- BaIn4 [I4/mmm]: r2SCAN ρ 6.54 g/cm^3, decomposition energy (negative if stable) -53 meV per atom, energy of cohesion 2.84 eV/atom, total DOS at the Fermi energy 0.19 per eV per atom
- Li2O2 [Pnma]: r2SCAN theoretical smallest direct band-gap energy E_g,dir 3.63 eV; vs lab value: Li2O2 (P63/mmc): optical gap = 3.0 eV (powder, 295 K, UV/Vis diffuse reflectance)
- TlLaCd3Se5 [R3m]: r2SCAN ε_elec from r2SCAN 6.85
- Li2ScAl [I4/mmm]: r2SCAN ρ 2.07 g/cm^3, decomposition energy (negative if stable) 192 meV per atom, energy of cohesion 2.74 eV/atom, total DOS at the Fermi energy 0.53 per eV per atom
- RbGeBr3 [R3c]: r2SCAN, of the electrons alone, at long wavelengths birefringence magnitude 0.055, optical refractive index 2.252
- BaMgTe2 [R-3m]: r2SCAN+rVV10 formation energy -1.5 eV/atom
- Cs3AlP2 [Ibam]: r2SCAN+rVV10 ρ 3.89 g/cm^3, energy of cohesion 2.81 eV/atom
- Sc2H2S [P63/mmc]: r2SCAN ρ 3.29 g/cm^3, decomposition energy (negative if stable) 10 meV per atom, energy of cohesion 4.45 eV/atom, total DOS at the Fermi energy 0.24 per eV per atom